Simulation summary

[PET-OMat-S (machine-learned potential)] MnCoPtAu [Pmmm] (remark: not the ground state): shear modulus (VRH average) = 74.15 GPa, polycrystalline Young's modulus (Hill) = 190.6 GPa, largest normal-mode wavenumber at the simulation cell's Brillouin-zone center = 235.7 cm⁻¹, ν (Hill average) = 0.285, polycrystalline longitudinal sound velocity = 4.138 km/s, transverse elastic wave velocity in the polycrystal = 2.268 km/s
[PET-OMat-S (machine-learned potential)] FeIn3 [P4_2/mnm], at the lattice parameters of RuIn3: softest optical mode frequency at q = 0 (negative if unstable) = 35.56 cm⁻¹
[MACE-MPA-0 (machine-learned potential)] GaInB3As5 [Cm]: atomic volume = 18.2 Å3/atom
[DFT-PBEsol] SrGaSb [P3m1]: softest optical mode frequency at q = 0 (negative if unstable) = 113.0 cm⁻¹
[DFT-r2SCAN] CdY2PbO6 [R3], at the lattice parameters of CdBi2PbO6: average nearest-neighbor distance ⟨d_NN⟩ = 2.259 Å, mean Y-site bond distance (CN = 6) = 2.337 Å
[DFT-r2SCAN] scheelite LuVO4: atomic volume = 11.3 Å3/atom; vs lab value: LuVO4 (I41/amd): volume 12.80 Å³/atom (298 K, diffraction)
[DFT-PBEsol] TiCu2 [P6/mmm]: atomic volume = 12.8 Å3/atom
[TPSS] Ti2MoAu [P4/mmm]: DOS within ~0.2 eV of E_F = 0.855 states/eV per atom, average electron speed at the Fermi level = 3.274 10⁵ m/s
[DFT-PBEsol] MgBeSe2 [Cm]: formation energy per atom = -0.96 eV per atom
[DFT-HSE06] LiHfPdGa [F-43m], on the lattice of LiTiPdGa: computed min. direct gap = 2.046 eV
[DFT-r2SCAN] VSe2 [Pnma], at the lattice parameters of HfSe2: DOS within ~0.4 eV of E_F = 0.661 states/eV per atom, spin polarization around the Fermi energy = 23.88 %, highest spin moment of any atom = 2.082 Bohr magnetons
[DFT (LDA)] MgGeO3 [R32]: computed min. direct gap = 3.337 eV; vs lab value: MgGeO3 (Pbca): optical gap 5.68 eV (polycrystal, 295 K, diffuse reflectance)
[vdW-DF3-opt2] HgZnSTe [I2_12_12_1], -0.75% axial strain in the [001] direction: strain energy = 0.176 meV atom⁻¹, uniaxial normal stress (compression negative) = -0.226 GPa
[PET-OMat-S (machine-learned potential)] wurtzite MgSe [P63mc], -1.5% biaxial strain in the (10-10) plane (remark: without LO-TO splitting): highest Γ-point phonon frequency = 285 cm⁻¹
[MACE-MPA-0 (machine-learned potential)] Be3ZnSe4 [P-43m], at a pressure of 10 GPa: atomic volume = 17.2 Å3/atom
[DFT-r2SCAN] RbIrS2 [R-3m], on the lattice of KIrS2 (remark: without LO-TO splitting): highest Γ-point phonon frequency = 361 cm⁻¹
[DFT-r2SCAN] MgCdZnS3 [P1]: formation energy per atom = -1.15 eV per atom
[CAM-B3LYP] AcAgOTe [P4/nmm]: atomic volume = 24.4 Å3/atom
[r2SCAN50] OsTeSe [Pmn2_1], at the lattice parameters of FeTeSe: computed min. direct gap = 3.722 eV
[DFT-PBEsol] LaCuTe2 [Pmma]: atomic volume = 31.3 Å3/atom
[DFT-HSE06] Cd3STe2 [Imm2], (001) biaxial strain, ε = -1%: computed band-gap energy = 1.34 eV
[DFT-HSE06] YAg2GaSi [Cmcm]: atomic volume = 19.1 Å3/atom
[DFT (LDA)] Mg2ZnO3 [P3m1], at 3 GPa: computed band-gap energy = 2.03 eV
[sX-LDA] SeOF2 [P2_1/m], at a pressure of 1 GPa: computed band-gap energy = 5.36 eV
[G0W0+BSE] 1T-HfS2 [P-3m1], +1.5% biaxial strain in the (0001) plane, other dimensions held: E_B of the lowest-lying direct exciton = 0.283 eV, E_X (lowest bright state) = 2.781 eV, index of refraction at 589 nm (excitons included) = 3.107; vs lab value: unstrained HfS2 (P-3m1): refractive index 2.49
[DFT-PBEsol] Mg2ZnC3N6 [C2/m]: bulk modulus = 108 GPa
[DFT-PBEsol] Sc2RuIn [P4/mmm], at a pressure of 4.5 GPa: softest optical mode frequency at q = 0 (negative if unstable) = 118.3 cm⁻¹
[PET-OMat-S (machine-learned potential)] BaCa2SeO6 [R-3], (0001) biaxial strain, ε = -2%: atomic volume = 14.4 Å3/atom
[mBEEF] Zr2TaRu6In3 [Cmmm]: DOS within ~0.4 eV of E_F = 0.453 states/eV per atom
[QSGW] SrMg2Bi2 [I4/mmm], -2% biaxial strain in the (001) plane: computed min. direct gap = 0.938 eV
[DFT-HSE06] mohite (Cu2SnS3), at a pressure of 9 GPa: computed min. direct gap = 0.985 eV
[r2SCAN+SOC] Cs2TlInTe2 [Pm]: atomic volume = 45.6 Å3/atom